VSn2S3Se3 [P3m1] by r²SCAN => net spin moment 0.11 μ_B/atom
Cu2ZnSnO4 [P-3m1], +2.25% biaxial strain in the (0001) plane by AM05 => net spin moment 0.00 μ_B/atom
YMn2O4 [C2/c, #15], -1% biaxial strain parallel to (001) by PBE (remark: not the ground state) => net spin moment 1.29 μ_B/atom
TiCo2Mn [Fm-3m, #225] by r²SCAN (remark: doubtful) => net spin moment 1.25 μ_B/atom
rhombohedral BFO, +2.25% biaxial strain in (0001), no Poisson relaxation by HSE06 => net spin moment 0.00 μ_B/atom [measured: BiFeO3 (perovskite): saturation moment per atom 0.01 μB (in a saturating field, 5 K, weak ferromagnetism of canted antiferromagnet, epitaxial film, SQUID magnetometry)]
FePtNiGa [F-43m, #216] by PBE => net spin moment 0.82 μ_B/atom
Sr2MgOsO6 [Fm-3m, #225] by PBEsol => net spin moment 0.17 μ_B/atom
GdFePt [Imma], +2.4% biaxial strain in the (001) plane, other dimensions held by PBE => net spin moment 3.10 μ_B/atom
Fe5Ni [Cmmm, #65] by PBEsol => net spin moment 2.28 μ_B/atom
TiCoGe [P-62m] by PBE => net spin moment 0.08 μ_B/atom
EuPtSb [Pnma, #62] by PBE+U => net spin moment 0.00 μ_B/atom
Cr2PdB [I-4, #82] by PBE => net spin moment 0.00 μ_B/atom
YFeBC [P4mm, #99] by PBEsol => net spin moment 0.37 μ_B/atom
MnNiSi [Pnma] by PBE => net spin moment 0.92 μ_B/atom [measured: saturation moment per atom 0.837 μB (orthorhombic Co2P type, powder, Faraday method)]
SrNiO2 [Cmcm], spins ferromagnetic by PBE => net spin moment 0.13 μ_B/atom
Ag2CoMn3O8 [R3m, #160] by r²SCAN => net spin moment 0.00 μ_B/atom
Sn3CuO4 [P4mm], -1.6% biaxial strain in the (100) plane by PBE+D3(BJ) => net spin moment 0.10 μ_B/atom
chromium trichloride [P3212, #153] by PBE0 => net spin moment 0.75 μ_B/atom [measured: CrCl3 (rhombohedral low-temperature phase, R-3): saturation moment per atom 0.75 μB (in a saturating field, 2 K, magnetization)]
CaCrF4 [I4/mcm, #140], FM by PBEsol => net spin moment 0.67 μ_B/atom
CoAgAl2 [P4/mmm, #123], +2% strain applied along the [001] axis by rVV10 => net spin moment 0.13 μ_B/atom
Ba2NiMoSe6 [Fm-3m, #225], under 1.5 GPa pressure by PBEsol (remark: doubtful) => net spin moment 0.14 μ_B/atom
BaMn2Nb2O9 [Cmc21, #36] by r²SCAN => net spin moment 0.57 μ_B/atom
K2NiO2 [I4/mmm, #139] by PW91 => net spin moment 0.40 μ_B/atom
Mn2Pt2GaBi [R3m, #160], FM by PW91 => net spin moment 1.27 μ_B/atom
MnZn5O6 [P3m1], +3% uniaxial strain along [11-20] by LDA => net spin moment 0.41 μ_B/atom
CaY2CrO6 [R-3, #148], -3% biaxial strain parallel to (0001) by PBEsol => net spin moment 0.20 μ_B/atom
ilmenite-type cobalt metatitanate, +1.5% biaxial strain parallel to (10-10) by PBE => net spin moment 0.60 μ_B/atom
CoNi [Pm-3m, #221] by PBEsol => net spin moment 1.13 μ_B/atom [measured: Co0.5Ni0.5 (alloy, Fm-3m): saturation moment per atom 1.14 μB]
manganese aluminum oxide spinel by PBEsol+U => net spin moment 0.00 μ_B/atom
TaCo [P-6m2] by LDA => net spin moment 0.21 μ_B/atom
stannite-type copper iron tin selenide, +1% biaxial strain parallel to (001) by HSE03 => net spin moment 0.00 μ_B/atom
Heusler FeCo2Ge by PBE => net spin moment 1.40 μ_B/atom [measured: saturation moment per atom 1.427 μB (polycrystal, 1.8 K, VSM)]